TiNbC2 (P2/m) by r2SCAN => ΔH_f -0.91 eV/atom
ZrTiSe2Te2 (Pm), 2D slab, 1 ML by optB88-vdW (remark: doubtful: it includes the strain energy of another functional's geometry) => ΔH_f -0.94 eV/atom
BaPbSr2Sn4O12 (I4/mmm) by MACE-MPA-0 (machine-learned potential) => ΔH_f -2.13 eV/atom
tetragonal CuZr2 by PBEsol => ΔH_f -0.14 eV/atom [measured: formation enthalpy -33 kJ/mol (by calorimetry)]
Cs4Tl3InI8 (P-3m1) by PET-OMAD-S (machine-learned potential) => ΔH_f -1.14 eV/atom
D022 VAl3 by PET-OMat-S (machine-learned potential) => ΔH_f -0.28 eV/atom [measured: formation enthalpy -111 kJ/mol (at 298 K, by calorimetry)]
MgCdIn4O8 (F-43m) by revPBE+D3(BJ) (remark: doubtful: it includes the strain energy of another functional's geometry) => ΔH_f -1.62 eV/atom
YInAl2O6 (R32) by LAK (remark: doubtful: it includes the strain energy of another functional's geometry) => ΔH_f -3.09 eV/atom
B27 TiSi by PBE (remark: doubtful: it includes the strain energy of another functional's geometry) => ΔH_f -0.77 eV/atom [measured: formation enthalpy -39.2 kcal/mol (orthorhombic)]
SnGe2S4O2 (P1) by MS2 (remark: doubtful: it includes the strain energy of another functional's geometry) => ΔH_f -0.71 eV/atom
GaBNSb (P3m1) by PBEsol => ΔH_f 0.06 eV/atom
Al4InP3Sb2 (Cm) by PBEsol => ΔH_f -0.28 eV/atom
ordered In0.75Ga0.25N (P-43m) by r2SCAN => ΔH_f -0.19 eV/atom
pilsenite (Bi4Te3) (R-3m) by MACE-MPA-0 (machine-learned potential) => ΔH_f -0.21 eV/atom
VNbO4 (I41md) by PBEsol => ΔH_f -2.59 eV/atom
skippenite (Bi2Se2Te) (R-3m) by PET-OMat-S+D3(BJ) (machine-learned potential) => ΔH_f -0.31 eV/atom [measured: formation enthalpy -128 kJ/mol]